Calculated properties

- tin monosulfide (space group P21/m): DFT (LDA) calculated energy gap 0.22 eV [expt.: SnS (orthorhombic layered, Pnma): band gap = 1.15 eV (80 K, optical absorption)]
- tin dioxide (space group Pnma): DFT-HSE06 calculated energy gap 3.27 eV [expt.: SnO2 (P42/mnm): band gap = 3.7 eV (n-type)]
- LuSc5Hf2N8 (space group Immm): DFT-r2SCAN calculated energy gap 0.00 eV
- ordered KSn2Se2.5S1.5 (space group P1): LC-ωPBE calculated energy gap 7.01 eV
- Sr3CaS4 (space group P4/mmm), (110) surface, 8.8 Å film: DFT-HSE06 calculated energy gap 3.58 eV
- ordered Sc0.2In0.6Al0.2N (space group Imm2), (100) slab, 3.4-Å-thick slab: DFT-HSE06 calculated energy gap 2.00 eV
- Mn1 Pd4 (space group I4/m), (001) slab, 5.9-Å-thick slab: vdW-DF-C09 (remark: not the ground state) calculated energy gap 0.00 eV
- ordered Mg0.5Zn0.5Te (space group Pnma), (100) slab, 11.2-Å-thick slab: DFT-HSE06 calculated energy gap 2.12 eV
- Br4 I2 Rb2 Te1 (space group I4/m), (101) slab, 19.1-Å-thick slab: DFT-HSE06 calculated energy gap 2.55 eV
- La1 O6 Sb1 Zr1 (space group P312), (11-20) slab, 10.8-Å-thick slab: HSE12s calculated energy gap 4.79 eV
- Te6 V2 Zr1 (space group C2/m), freestanding sheet, 2 monolayers: HSE06+D3(BJ) calculated energy gap 0.00 eV
- Ge4 Si1 Ta3 (space group P-43m): DFT-PBEsol calculated energy gap 0.00 eV
- Co1 Rh4 (space group I4/m), (110) slab, 4.2-Å-thick slab: DFT-r2SCAN calculated energy gap 0.00 eV
- S5 Sc5 Si1 (space group C2/m), (100) slab, 16.5-Å-thick slab: BEEF-vdW calculated energy gap 0.00 eV
- Ge3 La1 Os1 (space group I4mm), (100) slab, 17.7-Å-thick slab: r2SCAN+D3(BJ) calculated energy gap 0.00 eV
- orthorhombic indium monosulfide: TASK calculated energy gap 1.79 eV [expt.: band gap = 2.07 eV (orthorhombic, 4.2 K)]
- Cd1 La3 Li2 Pd3 (space group Amm2): DFT-PBEsol calculated energy gap 0.00 eV
- Ir8 W1 (space group I4/mmm), (001) slab, 7.7-Å-thick slab: DFT (LDA) calculated energy gap 0.00 eV
- Cd1 Mg1 Te3 Zn1 (space group Imm2), (010) slab, 4.5-Å-thick slab: HISS calculated energy gap 3.29 eV
- Ca2 In1 O8 Sc3 (space group Cm): DFT-HSE06 calculated energy gap 4.77 eV
- HfZr2Zn3 (space group P4/mmm), (101) surface, 12.4 Å film: DFT-HSE06 calculated energy gap 0.00 eV
- Mo3 S2 Se4 (space group Cm): HSE06+D3(BJ) calculated energy gap 1.36 eV
- bismuth oxysulfide (space group Pnnm): OFR2 calculated energy gap 0.96 eV
- AgCuNiSn (space group P21/m), (010) surface, 4.3 Å film: DFT-r2SCAN calculated energy gap 0.00 eV